DFT results

Compound; Symmetry; Case; experiment; Theory; Result
monoclinic MgCdAs2O7; C2; -; -; DFT (PBEsol); "ρ 4.676 g cm⁻³; average nearest-neighbor distance 1.785 Å; unit-cell parameter a 10.59 Å; b-axis length 8.877 Å; c-axis length 6.708 Å; ∠(a, c) of the conventional cell 116.1 deg"
cubic Ca2HgSb; Fm-3m; (111) in-plane biaxial strain of +3%; -; DFT (PBEsol); "density of states within about 0.2 eV of the Fermi energy 0.764 states/eV per atom; mean Fermi velocity ⟨v_F⟩ 5.546 10⁵ m/s; direction-averaged in-plane stress σ_ip (positive for tension) 2.015 GPa"
Heusler TiFe2Sn; Fm-3m; -1.5% biaxial strain in the (001) plane; -; DFT (PBEsol); "strain energy 7.954 meV per atom; direction-averaged in-plane stress σ_ip (positive for tension) -6.192 GPa; mean Fermi velocity ⟨v_F⟩ 1.868 10⁵ m/s"
Li3Ag3PAs; P3m1; -0.5% uniaxial strain along [0001]; -; PET-OMAD-S (machine-learned potential); volume 16 Å³ per atom
monoclinic MoSTe; Cm; -; -; r2SCAN meta-GGA; computed band gap 0.8 eV
monoclinic Zn4Se2STe; Pm; -; -; DFT (PBE); computed band gap 0.8 eV
orthorhombic SnWO5; Pmn21; -; -; PET-MAD-S 1.6 (machine-learned potential); volume 14 Å³ per atom
WS2 (tungsten disulfide); -; free-standing 2D crystal; -; DFT (PBE); lowest ω_opt(Γ) (< 0 if imaginary) 287.0 cm^-1
trigonal S (sulfur); P3121; -; S (orthorhombic, Fddd): bulk modulus 7.7 GPa; PBE+D3(BJ); bulk elastic modulus 16 GPa
hexagonal ordered W0.25Mo0.75N; P-6m2; -; -; PET-MAD-S 1.6 (machine-learned potential); energy per atom referenced to the Fmm2 atomic arrangement -3.013 meV per atom
TaNbSb2O10; Pm; -; -; r2SCAN meta-GGA; harmonic average of the effective mass of holes over crystal directions 1.882 m_e
orthorhombic Co4Pd; Immm; -; -; DFT (PBEsol); magnetization M 1.4 Bohr magnetons per atom
orthorhombic ordered Zr0.25Ti0.75O2; C222; (100) in-plane biaxial strain of +1.2%; -; DFT (PBEsol); computed band gap 2.3 eV
PtRhCo2; R-3m; -; -; DFT-LDA; "density of states within about 0.2 eV of the Fermi energy 1.274 states/eV per atom; mean Fermi velocity ⟨v_F⟩ 3.259 10⁵ m/s; spin polarization near the Fermi level -49.59 %; largest atomic spin magnetic moment 1.955 μ_B"
SrHF; F-43m; -; -; GW (G0W0 from PBE); computed minimum direct band gap 7.735 eV
tetragonal Pb2SnSe3; I4/mmm; under 2 GPa; -; DFT (PBE); volume 28 Å³ per atom
monoclinic AuAg7InSn; Pm; -; -; SevenNet-0 (machine-learned potential); heat of formation 0.0 eV atom⁻¹
trigonal ordered AlSe0.5S0.5; P-3m1; cell parameters taken from Ga2SeS; -; PET-OMAD-S+D3(BJ) (machine-learned potential); lowest ω_opt(Γ) (< 0 if imaginary) -51.74 cm^-1
rhombohedral LaOF; R-3m; -; volume 15.96 Å³/atom (diffraction); DFT (PBEsol); volume 16 Å³ per atom
trigonal Mg2ZnO3; P-3m1; -; -; DFT-LDA; lowest ω_opt(Γ) (< 0 if imaginary) 157.2 cm^-1
monoclinic PbZn2SeTe2; Cm; -; -; r2SCAN meta-GGA; heat of formation -0.5 eV atom⁻¹
rhombohedral Li3Ca3CdPb; R-3m; -; -; DFT (PBEsol); "ρ 3.555 g cm⁻³; average nearest-neighbor distance 3.301 Å; unit-cell parameter a 6.858 Å; c-axis length 15.85 Å; average of the 12 shortest interatomic distances from the Li site 3.365 Å"
hexagonal AlBNP; P-6m2; (0001) in-plane biaxial strain of +1%; -; PET-OMat-S+D3(BJ) (machine-learned potential); "strain energy 5.297 meV per atom; direction-averaged in-plane stress σ_ip (positive for tension) 5.864 GPa"
BaTaO3; Pm-3m; -; -; MACE-MPA-0 (machine-learned potential); heat of formation -3.0 eV atom⁻¹